{"compound": "calcium magnesium nitride (CaMg2N2)", "space_group": "P-3m1, No. 164", "method": "the RPA on formation and cohesion (on PBEsol's orbitals)", "E_f (RPA) [eV atom⁻¹]": -0.92, "E_coh (RPA) [eV atom⁻¹]": 3.70}
{"compound": "Ti2VFe3C", "space_group": "I4_1/amd, No. 141", "method": "DFT-r2SCAN", "theoretical density [g/cm³]": 6.30, "cohesive energy (E_coh) [eV atom⁻¹]": 5.43, "N(EF) [per eV per atom]": 0.657}
{"compound": "KLi2Gd2As3", "space_group": "R-3m", "method": "DFT-r2SCAN", "bulk modulus K [GPa]": 43}
{"compound": "γ-PdCl2", "space_group": "P21/c", "measured": "PdCl2 (phase not stated): density = 4.08 g/cm³ (291 K)", "method": "optB86b-vdW", "theoretical density [g/cm³]": 4.47, "E_hull (compound itself excluded from the hull) [meV per atom]": -91}
{"compound": "AcNbO4", "space_group": "I4_1/a, No. 88", "method": "r2SCAN+rVV10", "magnetic moment per atom [μB/atom]": 0.0}
{"compound": "RbAu3S2", "space_group": "P-3m1, No. 164", "method": "DFT-r2SCAN", "ΔHf [eV atom⁻¹]": -0.5}
{"compound": "Ca4Bi2O", "space_group": "I4/mmm, No. 139", "method": "DFT-HSE06", "calculated energy gap [eV]": 1.5}
{"compound": "Nb2RuB2", "space_group": "P4/mbm, No. 127", "method": "DFT-r2SCAN", "bulk modulus K [GPa]": 283}
{"compound": "GdMnFe", "space_group": "Imma, No. 74", "method": "DFT-r2SCAN", "ΔHf [eV atom⁻¹]": 0.1}
{"compound": "Fe2RhSi", "space_group": "F-43m, No. 216", "system": "transition: Curie", "method": "PBE linear response, mean field", "Curie temperature TC in the mean-field approximation (linear-response method) [K]": 1322}
{"compound": "TlSrBr3", "space_group": "Cmcm, No. 63", "method": "DFT-HSE06", "calculated Eg^dir [eV]": 4.69}
{"compound": "B2 cesium bromide", "measured": "density = 4.44 g/cm³ (cubic), cohesive energy = 139.7 kcal/mol", "method": "r2SCAN+rVV10", "theoretical density [g/cm³]": 4.57, "cohesive energy (E_coh) [eV atom⁻¹]": 3.19}
{"compound": "Ho2Au", "space_group": "I4/mmm, No. 139", "method": "DFT-r2SCAN", "remark": "4f levels left out", "calculated energy gap [eV]": 0.0}
{"compound": "TlCdBr3", "space_group": "Pnma, No. 62", "method": "r2SCAN+rVV10", "Tl s-orbital contribution to the top of the valence band [%]": 27}
{"compound": "K35PtF39", "space_group": "P4/m, No. 83", "system": "without spin polarization", "method": "r2SCAN+rVV10", "cell volume per atom [Å^3/atom]": 19}
{"compound": "AcAlF6", "space_group": "R-3m, No. 166", "method": "DFT-HSE06", "calculated energy gap [eV]": 9.8}
{"compound": "Sr2CrSbO6", "space_group": "C2/m, No. 12", "method": "r2SCAN+U", "theoretical density [g/cm³]": 6.03, "E_hull (compound itself excluded from the hull) [meV per atom]": -50}
{"compound": "CaBeC", "space_group": "P4/nmm", "method": "DFT-r2SCAN", "shear modulus G [GPa]": 35, "E-modulus [GPa]": 86}
{"compound": "LiIn2AlF6", "space_group": "Fm-3m, No. 225", "method": "DFT-r2SCAN", "cell volume per atom [Å^3/atom]": 13}
{"compound": "NbS2Br2", "space_group": "C2/m, No. 12", "method": "DFT-HSE06", "calculated energy gap [eV]": 2.3}
{"compound": "sodium metaborate (NaBO2)", "space_group": "P2_1/c, No. 14", "measured": "NaBO2 (R-3c): volume = 11.08 Å³/atom (diffraction)", "method": "DFT-r2SCAN", "cell volume per atom [Å^3/atom]": 11}
{"compound": "Li2CrCl4", "space_group": "Cmmm, No. 65", "method": "DFT-PBE", "calculated Eg^dir [eV]": 0.51}
{"compound": "Ba2Mg4PtZn3", "space_group": "P4mm, No. 99", "method": "DFT-r2SCAN", "theoretical density [g/cm³]": 5.06, "E_hull (compound itself excluded from the hull) [meV per atom]": 45, "cohesive energy (E_coh) [eV atom⁻¹]": 2.42, "N(EF) [per eV per atom]": 0.66}
{"compound": "β-sodium azide", "measured": "density = 1.846 g/cm³ (F5_1, trigonal)", "method": "r2SCAN+rVV10", "theoretical density [g/cm³]": 1.93, "cohesive energy (E_coh) [eV atom⁻¹]": 4.05}